MnP-type VAs (Pnma): theory against experiment

Band gap: calculated: PBE 0.00 eV; PBEsol 0.00 eV; LDA 0.00 eV | experiment: 0 eV (metallic, no gap)
Density: calculated: PBEsol 7.11 g/cm³; PBE 6.8 g/cm³ | experiment: 6.28 g/cm³